DFT results

crystal & symmetry & system & theory & remark & result & measured \\
\hline
C3MoY3 & Cmcm, No. 63 & - & DFT-PBEsol & - & density of states within about 0.4 eV of the Fermi energy 0.427 states/eV per atom & - \\
Bi4Cd4ScZr3 & I-42m, No. 121 & - & vdW-DF-cx & doubtful: it includes the strain energy of another functional's geometry & formation energy -0.3 eV atom⁻¹ & - \\
CaNiRuSi2 & I-4m2, No. 119 & Zr_{Ca}, on 1 of 5 sublattice sites & r²SCAN+SOC & - & density of states within about 0.4 eV of the Fermi energy 0.415 states/eV per atom & - \\
Cd2SiO4 & Fddd & - & DFT-HSE06 & - & a-axis length 6.048 Å; lattice parameter b 9.883 Å; lattice constant c 11.81 Å; density 5.965 g/cm3; mean nearest-neighbour distance 1.796 Å; min. internuclear distance 1.638 Å & a = 6.011 Å (single crystal, single-crystal X-ray diffraction, on the paper's own axes) \\
AsFeTa & Pnma, No. 62 & Sc_{Ta}, on 1 of 8 sublattice sites & DFT-HSE06 & - & density of states within about 0.4 eV of the Fermi energy 0.287 states/eV per atom & - \\
FeSiY & P4/nmm, No. 129 & V_{Fe}^0, supercell size: 24 atoms & DFT-r2SCAN & - & mean outward NN displacement Δr around the defect -0.011 Å; largest host-atom relaxation distance 0.079 Å & - \\
Ge4Ir & P3121, No. 152 & Cr_{Ge} (site 1 of 3), on 1 of 24 sublattice sites & DFT-PBEsol & - & ΔE_sub 1.0 eV & - \\
Hf2PSe2 & R-3m & sheet, 2 layers & optB86b-vdW & doubtful & workfunction 5.2 eV & - \\
AlAs2In2P (100) surface & I-4m2, No. 119 & film thickness 6.2 Å & DFT-HSE06 & - & mean nearest-neighbour distance 2.510 Å; film thickness (nucleus to nucleus) 4.708 Å; min. internuclear distance 2.447 Å & - \\
CoNi2Si10Ti2 & R-3m, No. 166 & - & GAM & - & density of states within about 0.4 eV of the Fermi energy 0.308 states/eV per atom & - \\
Al2GeMgN4 & Pm, No. 6 & Ge_{i}^0, 32-atom cell, μ_i = μ_i(pure element) & r²SCAN+D3(BJ)-ATM & - & defect formation enthalpy ΔH_f 8.6 eV & - \\
MgO4Sn3 & I4mm, No. 107 & nanosheet, 1-layer-thick film & DFT (LDA) & doubtful: differences from other cells or methods may come from unequal k-meshes, smearings or other settings & electron effective mass m* 0.41 m₀ & - \\
Ga3S2Se & - & Pb_{Ga} (site 4 of 6) in a sheet, on 1 of 18 sublattice sites & DFT-PBEsol & - & ΔE_sub 2.0 eV & - \\
Ir4La2P3Ti & P-4m2, No. 115 & Ti_{Ir}^0 (site 3 of 3), 30-atom cell, μ_i = μ_i(pure element) & SevenNet-0 (machine-learned potential) & - & defect formation enthalpy ΔH_f 1.5 eV & - \\
Al6As6GaP & R3m, No. 160 & P_{Al}^0 (site 5 of 6), 42-atom cell, μ_i = μ_i(pure element) & DFT-PBEsol & - & defect formation enthalpy ΔH_f 2.6 eV & - \\
NTiZr & Pmmn, No. 59 & - & rVV10 & doubtful: it includes the strain energy of another functional's geometry & formation energy -1.2 eV atom⁻¹ & - \\
CaP4Sr2 (010) surface & Fdd2, No. 43 & film thickness 8.6 Å & SCAN & doubtful: it includes the strain energy of another functional's geometry & surface energy σ 0.6 J/m2 & - \\
Sb2Ti8Zn (001) surface & C2/m, No. 12 & film thickness 12.7 Å & DFT-PBEsol & - & density of states within about 0.2 eV of the Fermi energy 1.341 states/eV per atom & - \\
ordered Ba0.5Sr0.5Cl2 & R-3m, No. 166 & - & BLYP & - & electron effective mass m* 0.39 m₀ & - \\
Mg2Rh & I4/mcm & - & DFT-HSE06 & - & density of states within about 0.4 eV of the Fermi energy 0.267 states/eV per atom & - \\
Al5Mo2Ru & P4/mmm, No. 123 & Pd_{Ru}, on 1 of 4 sublattice sites & DFT-PBEsol & - & ΔE_sub -1.0 eV & - \\
F2Ra2Te (100) surface & I4/mmm, No. 139 & film thickness 4.4 Å & DFT-PBEsol & - & calculated minimum direct band gap 1.708 eV & - \\
Cd2ZnSSe2 & P3m1 & - & DFT-r2SCAN & - & volume 26 Å³/atom & - \\
Nb8W (110) surface & I4/mmm, No. 139 & film thickness 13.8 Å & DFT-r2SCAN & - & workfunction 4.6 eV & - \\
AgAlCo6Cu6 & Pm, No. 6 & - & DFT-PBEsol & - & net magnetic moment μ 0.7 μB per atom & - \\
Al5CoNi4 (110) surface & C2/m, No. 12 & film thickness 7.6 Å & DFT-r2SCAN & - & density of states within about 0.2 eV of the Fermi energy 0.472 states/eV per atom & - \\
AuCsSe2Te (001) surface & C2/c, No. 15 & film thickness 10.9 Å & DFT-HSE06 & - & ionization potential (IP) 5.4 eV & - \\
Cr3Fe2MgO8 & R3m, No. 160 & V_{O}^0 (next to 2 Cr and 2 Fe), supercell size: 28 atoms & DFT-r2SCAN & - & mean outward NN displacement Δr around the defect -0.013 Å; largest host-atom relaxation distance 0.145 Å & - \\
pyrite N2Pt & - & - & r²SCAN0 & - & calculated widest DOS gap near the Fermi level E_F 3.201 eV; calculated HOMO-LUMO energy gap ΔE_HL 3.201 eV & - \\
HfSe2Te2Zr & P3m1, No. 156 & In_{Zr} (site 1 of 2), on 1 of 6 sublattice sites & HSE06+D3(BJ) & - & ΔE_sub 3.4 eV & - \\
Ag3CuLaSi2 & Pm, No. 6 & - & PET-OMAD-S (machine-learned potential) & - & ΔH_mix relative to LaAg4Si2 (Cmmm) and LaCu4Si2 (Cmmm) 28.04 meV per atom & - \\
pyroxene-type BiGaO3 & - & Zn_{Bi}, on 1 of 8 sublattice sites & DFT-r2SCAN & doubtful: the moment doesn't fit the electron count, so bands are partly filled on this k-mesh & net spin magnetization integrated over the cell 0.856 Bohr magnetons; largest on-site spin moment 0.121 Bohr magnetons & - \\